DFT results

PBE+D3(BJ) predicts that Li3Ag [P63/mmc] has a formation energy of -0.15 eV/atom.
PBEsol predicts that PtCdIn8 [C222] has a formation energy of -0.10 eV/atom.
PET-MAD-S 1.6 (machine-learned potential) predicts that HfZr2TiO8 [Pm] (ε_biax = +2.4% in the (001) plane, all other strains zero) has an energy relative to the unstrained cell of 12.13 meV/atom and a mean in-plane stress, positive in tension of 6.622 GPa.
PBEsol gives Rb2TaNbO6 [Pm] a formation energy of -2.63 eV/atom.
SevenNet-l3i5 (machine-learned potential) predicts that In3AlGaN2Sb3 [Cm] (remark: doubtful: it relaxed to a cell whose proportions differ from the given one's by over 8%) has a volume of 24.7 Å³/atom.
SevenNet-0 (machine-learned potential) predicts that LaYAl2O6 [P4/mmm] (remark: without LO-TO splitting) has a highest zone-center phonon of 784 cm-1.
MACE-MPA-0 (machine-learned potential) predicts that Fe2Co3Pt3 [P-4m2] (-1.2% uniaxial deformation along [001]) has a volume of 13.2 Å³/atom.
PBEsol predicts that Li4AlTaO6 [Amm2] has a longest distance from Li to its first shell of neighbours of 2.114 Å.
PBE predicts that Li3SbNi2O6 [C2/c] (-0.75% biaxial strain parallel to (100)) has a lattice constant a of 10.02 Å, a lattice constant b of 9.011 Å, a lattice constant c of 5.224 Å, a density of 5.051 g/cm³, a mean distance to the nearest neighbour of 2.003 Å and a shortest distance from Li to its first shell of neighbours of 1.978 Å.
PBEsol predicts that Hf2WTiO8 [Pm] (-1.6% biaxial strain parallel to (001)) has a lattice constant a of 4.694 Å, a lattice constant b of 3.022 Å, a lattice constant c of 9.711 Å, a density of 8.638 g/cm³, a mean distance to the nearest neighbour of 1.987 Å and a shortest distance from W to its first shell of neighbours of 1.907 Å.
HSE06@PBE gives K2TaNbO6 [R3m] (P = 4 GPa) a calculated smallest direct gap of 3.877 eV.
Experiment gives unstrained SiO2 (P42/mnm) an optical gap of 8.75 eV (single crystal, 290 K, optical absorption threshold). PBEsol predicts that orthorhombic tridymite (SiO2) [C222_1] (ε_biax = +2.4% in the (001) plane, all other strains zero) has a calculated smallest direct gap of 5.489 eV.
PBEsol predicts that Nb5Ge3 [I4/mcm] has a formation energy of -0.55 eV/atom.
EAM (force field) predicts that FePtPd [P3m1] (remark: not the ground state) has an elastic constant C44 of 53.49 GPa, a Poisson's ratio (Hill average) of 0.365, a longitudinal speed of sound in a polycrystal of 4.500 km/s, a transverse speed of sound in a polycrystal of 2.073 km/s and an elastic Debye temperature of 291.7 K.
PBE predicts that SrPbSn2O6 [Amm2] (remark: doubtful) has a hole mass (harmonic mean over directions) of 1.191 m_e.
PBE+D3(BJ) gives GeSiO4 [P6_3] an electron effective mass of 0.55 m_e.
PBEsol gives CaCu3Os4O12 [Im-3] a magnetic moment of 0.05 μB/atom.
PBE gives ZrHf3O8 [P-4m2] (at 12 GPa) a lattice constant a of 3.959 Å, a lattice constant c of 10.28 Å, a density of 7.781 g/cm³, a mean distance to the nearest neighbour of 2.032 Å and a mean distance from the Hf site to its 6 nearest neighbours of 2.053 Å.
PBE gives Mn3FeGe4 [R3] (P = 6 GPa) a volume of 12.8 Å³/atom.
PW91 predicts that TlAlH4 [I4/mcm] (+4.5% biaxial strain parallel to (001)) (remark: doubtful: the gap is so narrow that the bands may be inverted) has a hole mass (harmonic mean over directions) of 0.397 m_e.
PBEsol gives Sn4GeSeTe4 [R3m] (ε_biax = +2.4% in the (0001) plane, all other strains zero) an energy relative to the unstrained cell of 10.18 meV/atom and a mean in-plane stress, positive in tension of 2.288 GPa.
Experiment gives La3NbO7 (Cmcm) a volume of 15.01 Å³/atom (diffraction). PET-OMat-S (machine-learned potential) gives La3NbO7 [Cmcm] a volume of 15.3 Å³/atom.
PET-OMat-S (machine-learned potential) gives CoAl3 [P4/mmm] a volume of 14.2 Å³/atom.
r²SCAN predicts that Cu5NiSn2 [Amm2] (ε_biax = -3% in the (010) plane, all other strains zero) has a density of states within about 0.2 eV of the Fermi level of 0.364 states/eV per atom and a mean in-plane stress, positive in tension of -10.62 GPa.